Computed values

| formula | space group | system | measured | functional | remark | highest optical phonon frequency at Γ [cm^-1] |
|---|---|---|---|---|---|---|
| Lu2C3N6 | R32 | +0.75% biaxial strain in the (10-10) plane | unstrained Lu2C3N6 (R-3c): highest zone-centre phonon 2080 cm⁻¹ (infrared) | r²SCAN | without LO-TO splitting | 2084 |
| Pd2PtTi | Cmcm, #63 | - | - | GGA-PBEsol | without LO-TO splitting | 233 |
| NaIH6 | R-3m, #166 | - | - | HSE | without LO-TO splitting | 1663 |
| SnAg2BeTe4 | I-42m, #121 | - | - | PET-OMAD-S (machine-learned potential) | without LO-TO splitting | 456 |
| Sr3Na3AsSb2 | P-62m, #189 | at 6 GPa | - | r²SCAN | without LO-TO splitting | 241 |
| ordered MoS1.5Se0.5 | Pm, #6 | - | - | r2SCAN+rVV10 | without LO-TO splitting | 456 |
| ordered Nb0.5Ta0.5Al | Cmmm, #65 | - | - | SevenNet-0 (machine-learned potential) | without LO-TO splitting | 342 |
| AgHg2GaTe4 | I-42m | - | - | DFT-LDA | without LO-TO splitting | 197 |
| Ba2CN2Br2 | C2/m, #12 | -1.5% biaxial strain in the (001) plane | - | r²SCAN | without LO-TO splitting | 2006 |
| CuAl2-type NiZr2 | - | - | - | PET-OMat-S (machine-learned potential) | without LO-TO splitting | 206 |
| Zn2MgSe3 | Cmc21, #36 | - | - | r²SCAN | without LO-TO splitting | 282 |
| Zr2N2Te | P63/mmc, #194 | at 10 GPa | - | r²SCAN | without LO-TO splitting | 627 |
| Cs2AuH5 | I4mm | - | - | r²SCAN | without LO-TO splitting | 2076 |
| VNiInBr6 | P312, #149 | - | - | HSE | not the ground state; without LO-TO splitting | 218 |
| ScNiCuZn | F-43m | - | - | PET-OMat-S (machine-learned potential) | without LO-TO splitting | 256 |
| MnCo2Ge | Fm-3m | -3% biaxial strain in the (001) plane | - | r²SCAN | without LO-TO splitting | 296 |